{"compound": "Pd2Te3", "space_group": "R-3m", "method": "r2SCAN+rVV10", "net magnetization [Bohr magnetons per atom]": 0.00}
{"compound": "PtRb6Ge2S8", "space_group": "P-1", "method": "HSE06", "computed Eg^dir [eV]": 3.34, "computed energy gap including spin-orbit interaction [eV]": 3.28}
{"compound": "ZnWNF5", "space_group": "P4", "method": "r2SCANh", "net magnetization [Bohr magnetons per atom]": 0.00}
{"compound": "YBiTe (yttrium bismuth telluride)", "space_group": "I4/mmm", "method": "r2SCAN+rVV10", "net magnetization [Bohr magnetons per atom]": 0.00}
{"compound": "Zr4Hf3Sc8ZnN16", "space_group": "R3m", "method": "r²SCAN", "minimum principal-axis plasma energy ħω_p,min [eV]": 4.20, "intermediate-to-maximum principal plasma frequency ratio": 1, "solar-weighted absorptance of a planar surface [%]": 40, "daylight transmittance at a film thickness of 10 nm [%]": 91, "plasmonic FOM (−Re ε/Im ε) at 633 nm": 1.77, "R at 633 nm [%]": 63}
{"compound": "HgTi2O5 (mercury titanium oxide)", "space_group": "P-1", "method": "r2SCANh", "remark": "without LO-TO splitting", "highest-frequency Γ mode without LO–TO splitting [1/cm]": 884}
{"compound": "Li2CdSiTe4", "space_group": "I-4", "method": "r²SCAN", "volumetric mass density [g/cm³]": 4.43, "E_hull (compound itself excluded from the hull) [meV atom⁻¹]": -4, "crystal binding energy relative to isolated atoms [eV per atom]": 2.88}
{"compound": "Gd2Si2O7 (gadolinium pyrosilicate)", "space_group": "Fd-3m", "system": "(331) slab", "method": "r²SCAN", "remark": "may be polar", "γ_surf [J m-2]": 1.04}
{"compound": "La2NiP2", "space_group": "P63/mmc", "system": "(10-12) surface, no spin", "method": "r²SCAN", "electron work function [eV]": 2.43}
{"compound": "In2NbS2 (indium niobium sulfide)", "space_group": "R3m", "method": "r2SCAN+rVV10", "net magnetization [Bohr magnetons per atom]": 0.00}
{"compound": "Hf2GaInN2Cl2", "space_group": "P-3", "method": "r2SCAN+rVV10", "B0 [GPa]": 48}
{"compound": "YBi7Ti6O24", "space_group": "P1", "method": "HSE06", "computed E_gap [eV]": 3.65}
{"compound": "β-lead(II) fluoride", "method": "r2SCAN+rVV10", "cell volume per atom [A^3/atom]": 17.1, "experimental value": "volume 17.46 Å³/atom (diffraction)"}
{"compound": "CuSi2N3", "space_group": "Cmc21", "method": "HSE06", "cell volume per atom [A^3/atom]": 9.9}
{"compound": "In3MoS2", "space_group": "P-6m2", "method": "r2SCAN+rVV10", "cell volume per atom [A^3/atom]": 22.3}
{"compound": "Ag2CuTaTe4 (silver copper tantalum telluride)", "space_group": "P-42m", "system": "temperature: 600, bands: hse06, carriers: electrons, doping: 19", "method": "AMSET without the carriers' screening of phonons (r2SCAN's bands fitted to HSE06's, with spin-orbit coupling)", "electron mobility at 600 K (AMSET) [cm2/V·s]": 14, "AMSET-calculated n-type mobility at 600 K along the axis with the second-highest mobility [cm2/V·s]": 13, "fraction of electron scattering due to polar phonons in the pure crystal at 600 K [%]": 76, "intrinsic electron–polar-phonon scattering rate at 600 K [per ps]": 61.6, "electron mobility at n = 10¹⁹ cm⁻³ and 600 K (AMSET) [cm2/V·s]": 10, "electrical conductivity σ calculated with AMSET for 10¹⁹ cm⁻³ electron doping at 600 K [S/cm]": 16}